Calculated properties

Task: estimate the PBEsol result for Hf2NiPtGe2 (space group P-4m2, tetragonal).
Answer: electron band mass 0.58 m_0

Task: estimate the r2SCAN result for B20 nickel monosilicide (space group P213, cubic).
Answer: atomic volume 11 Å³ per atom
As measured, NiSi (Pnma) has a volume of 12.10 Å³/atom (diffraction).

Task: estimate the HSE06@PBE result for the neutral oxygen vacancy (site 2 of 8) in HfSnO4 (space group Cm, monoclinic) (36-atom supercell).
Answer: theoretical largest E_g near the Fermi energy 3.625 eV and theoretical energy separation between the highest filled and lowest empty states 0.711 eV

Task: estimate the SevenNet-0 (machine-learned potential) result for CsK3P2O6F2 (space group Pmn21, orthorhombic).
Answer: maximum zone-centre vibrational frequency of the computational cell 1145 1/cm

Task: estimate the r2SCAN result for φ-AgIn2 (space group I4/mcm).
Answer: density of states N(E) averaged over approximately E_F ± 0.2 eV 0.378 states/eV per atom

Q: What does PBE+D3(BJ) give for W2S3Te (space group R3m)?
A: The a is 3.238 Å and the c is 37.58 Å.

Task: estimate the LDA result for a two-dimensional structure of romarchite (tin monoxide) (4-layer).
Answer: EA 4.2 eV
When SnO (P4/nmm) is measured, the electron affinity is 3.8 eV (printed film about 4 nm thick, UPS).

Q: What does PBE+D3(BJ) give for tellurium substituting for bromine in bismuth bromide (space group P-31m, trigonal) (5.56% Te-doped)?
A: The a is 7.173 Å, the c is 6.335 Å, the average distance from the dopant site to its 2 nearest neighbors is 3.035 Å and the volume change per atom is -0.162 %.

Task: estimate the SCAN result for a two-dimensional structure of molybdenum diselenide.
Answer: E_vac − E_VBM 5.5 eV

Task: estimate the PBE result for a (100)-oriented surface of platinum digermanide (space group Pnnm, orthorhombic) (thickness t = 11.5 Å).
Answer: density of states N(E) averaged over approximately E_F ± 0.2 eV 0.489 states/eV per atom

Task: estimate the optB86b-vdW result for a two-dimensional structure of bismuth triiodide (space group P-31m, trigonal) (1-layer).
Answer: theoretical bandgap energy 2.5 eV
Measurements on BiI3 (6-layer polytype, R-3) find a band gap of 2.8 eV (film, 1 layer, scanning tunnelling spectroscopy).

Q: What does PBEsol give for a two-dimensional structure of iron thiogallate?
A: The workfunction is 4.2 eV.

Q: What does PBEsol give for Co (space group Fm-3m)?
A: The density of states N(E) averaged over approximately E_F ± 0.4 eV is 1.137 states/eV per atom, the spin polarisation in the vicinity of the Fermi level is -61.10 %, the largest atomic spin magnetic moment is 1.685 Bohr magnetons, the direction-averaged Drude plasma frequency is 7.509 eV and the mean ρ_0 × λ over crystal directions is 4.466 10⁻¹⁶ Ω m².
Experimentally, Co (P63/mmc) has a plasma energy of 3.97 eV (Drude fit by eye to infrared optical constants) and a product of resistivity and mean free path of 12.2 10⁻¹⁶ Ω m² (film, by Fuchs' model, Fuchs-Sondheimer fit of resistivity against thickness). Experimentally, Co (cubic close-packed (fcc), nanocrystalline, Fm-3m) has an ordered moment of 1.8 μB (film, 21.6 nm, for Co, 300 K, SQUID magnetometry).

Q: What does PBE+D3(BJ) give for a two-dimensional structure of BiSbTe3 (space group R3m, rhombohedral) (1-layer) (remark: doubtful)?
A: The E_vac − E_VBM is 5.0 eV.

Task: estimate the PBE result for the neutral barium vacancy in BaAg2SnSe4 (space group I222, orthorhombic) (32-atom simulation cell, with respect to the elemental phases) (remark: doubtful).
Answer: defect formation energy 5.4 eV

Q: What does r2SCAN+rVV10 give for a sheet of TaSnSe4 (space group P2/m) (4 layers)?
A: The workfunction is 5.4 eV.

Task: estimate the LDA result for a (11-20)-oriented surface of Ni2Cu (space group P-3m1, trigonal) (thickness t = 6.3 Å).
Answer: workfunction 4.5 eV

Task: estimate the PBE result for a two-dimensional structure of ordered AlSe0.5S0.5 (remark: doubtful).
Answer: EA 4.0 eV

Q: What does PBEsol give for a (111)-oriented surface of bcc molybdenum (thickness t = 6.3 Å)?
A: The density of states N(E) averaged over approximately E_F ± 0.2 eV is 1.057 states/eV per atom.

Task: estimate the PBE result for silver substituting for copper in stannite-type CZTSe (site fraction 1/8).
Answer: a 5.794 Å, c 11.61 Å, average distance from the dopant site to its 4 nearest neighbors 2.618 Å and volume change per atom 1.574 %

Q: What does LDA give for Si2COS (space group Cc, monoclinic) (remark: doubtful: it includes the strain energy of another functional's geometry)?
A: The ΔE_f is -1.0 eV atom⁻¹.

Task: estimate the r2SCAN result for P substituting for C in a sheet of C (2.08% P).
Answer: average distance from the dopant site to its 3 nearest neighbors 1.713 Å and ΔA_atom/A_atom 0.934 %

Q: What does RPBE give for bismuth substituting for mercury (site 1 of 3) in Cd3Hg3STe5 (space group Cm, monoclinic) (site fraction 1/9) (remark: doubtful: it includes the strain energy of another functional's geometry)?
A: The ΔE_sub is 0.9 eV.

Task: estimate the MACE-MPA-0+D3(BJ) (machine-learned potential) result for a (11-20)-oriented surface of ZnHgSSe (space group P3m1, trigonal) (thickness t = 8.3 Å).
Answer: surface energy 0.4 J/m^2

Q: What does LDA give for a two-dimensional structure of molybdenum sulfide selenide (remark: doubtful: the cell and its end members may not have kept one structure)?
A: The mixing enthalpy ΔH_mix with respect to MoS2 and MoSe2 in the same 2D structure is -3.072 meV/atom.

Task: estimate the PBEsol result for TiGe3O8 (space group P3m1).
Answer: atomic volume 22 Å³ per atom

Task: estimate the PBE+D3 result for In3AlGa2Zn3O12 (space group Cm, monoclinic).
Answer: electron band mass 0.20 m_0

Task: estimate the PBE result for a (11-20)-oriented surface of ordered PbS0.5Se0.5 (space group R-3m, rhombohedral) (thickness t = 6.4 Å) (remark: doubtful: it includes the strain energy of another functional's geometry).
Answer: surface energy 0.6 J/m^2

Task: estimate the PBEsol result for the neutral gallium vacancy in InGaAl2N4 (space group Pmm2, orthorhombic) (32-atom supercell).
Answer: mean outward relaxation of the nearest neighbours around the defect 0.184 Å and greatest distance moved by any host atom 0.229 Å

Q: What does r2SCAN give for neutral lithium in an interstitial position in CuAlTi2O6 (space group R3, rhombohedral) (40-atom supercell)?
A: The net magnetic moment of the simulation cell (spin only) is 1 Bohr magnetons and the largest atomic spin magnetic moment is 0.425 Bohr magnetons.

Task: estimate the PBE result for InGaN2 (space group Pm).
Answer: a 5.906 Å, unit-cell parameter b 3.393 Å, c 11.06 Å, calculated density 6.367 g/cm³, mean nearest-neighbour distance 2.027 Å and lattice angle β of the conventional cell 90.13 degrees

Q: What does PBE give for a (111)-oriented surface of L12 MnNi3 (space group Pm-3m, cubic) (thickness t = 8.2 Å)?
A: The surface energy is 2.0 J/m^2.